DFT results

| compound | symmetry | system | method | remark | result | expt. |
|---|---|---|---|---|---|---|
| (100) tetragonal perovskite SrHfO₃ surface | - | 8.6 Å film | GGA-PBE | - | electron affinity (EA) 2.29 eV | - |
| Ge2SSe | - | Sb substituting for S (site 1 of 2) in a sheet, 12.5% Sb | HSEsol | - | calculated widest band gap in the vicinity of the Fermi level 0.997 eV; calculated E_LUMO − E_HOMO 0.000 eV; largest atomic spin magnetic moment 0.138 Bohr magnetons | - |
| Al8P3As5 | Cm | - | HSEsol | - | calculated widest band gap in the vicinity of the Fermi level 2.035 eV; calculated E_LUMO − E_HOMO 2.035 eV | - |
| monoclinic YNbO₄ | P2/c, No. 13 | - | r²SCAN | - | lattice constant a 5.107 Å; unit-cell edge length b 5.431 Å; cell parameter along the c axis 5.312 Å | - |
| RbFe2As2 | I4/mmm | potassium dopant on a rubidium site, site fraction 1/5 | PET-OMat-S (machine-learned potential) | - | ΔE_sub -0.06 eV | - |
| tetragonal W₃MoO₁₂ | P4, No. 75 | V_W× defect (site 3 of 3), 32-atom cell, from the pure elements | GGA-PBE | - | formation enthalpy 16.79 eV | - |
| orthorhombic SnSiO₄ | Cmmm, No. 65 | F_O defect (3-fold site), 1 in 16 | GGA-PBE | - | calculated widest band gap in the vicinity of the Fermi level 1.260 eV; calculated E_LUMO − E_HOMO 0.000 eV | - |
| tetragonal BaNi₂PAs | I4mm, No. 107 | - | GGA-PBEsol | - | lattice constant a 3.961 Å; cell parameter along the c axis 11.89 Å; mass density 6.421 g cm⁻³; ⟨dNN⟩ 2.472 Å; separation of the closest pair of atoms 2.224 Å | - |
| (11-20) trigonal Zn₄S₃Te surface | P3m1, No. 156 | 3.9 Å film | r²SCAN | - | electron affinity (EA) 2.76 eV | - |
| Sb2STe2 | R3m | sheet, 1 layer | r2SCAN+D3(BJ) | doubtful: it includes the strain energy of another functional's geometry | energy of cleavage 0.35 J m⁻² | - |
| (110) cubic RuCuAl surface | F-43m, No. 216 | 6.0 Å film | GGA-PBEsol | - | γ_surf 1.59 J m⁻² | - |
| tetragonal HfTi₄N₅ | I4/m, No. 87 | - | MACE-MPA-0 (machine-learned potential) | - | G_Hill 147.9 GPa; polycrystalline Young's modulus (Hill) 371.8 GPa; c11 484.8 GPa; c12 146.6 GPa; c13 123.8 GPa; c33 535.6 GPa | Ti0.8Hf0.2N (alloy, Fm-3m): Young's modulus 447 GPa (film, Berkovich nanoindentation) |
| cubic SnSe₂O₆ | Pa-3, No. 205 | Al_Sn defect, 1 in 4 | GGA-PBEsol | - | total spin moment per cell 0.999 Bohr magnetons; largest atomic spin magnetic moment 0.079 Bohr magnetons | - |
| (010) orthorhombic FeNiB₂ surface | Pmn2₁, No. 31 | 5.2 Å film | GGA-PBE | doubtful | mean density of states in a window of roughly ±0.2 eV centred on EF 0.947 states/eV per atom | - |
| monoclinic Ba₃CdFe₂O₆ | C2/m, No. 12 | - | SevenNet-l3i5 (machine-learned potential) | - | G_Hill 44.49 GPa; polycrystalline Young's modulus (Hill) 112.1 GPa; largest normal-mode wavenumber at the simulation cell's Brillouin-zone center 465.0 1/cm; ν_VRH 0.260; vL (polycrystal) 4.777 km s⁻¹; polycrystalline transverse sound velocity 2.722 km s⁻¹ | - |
| monoclinic La₂YLuO₆ | Cm, No. 8 | - | GGA-PBE | - | calculated bandgap energy 4.10 eV | - |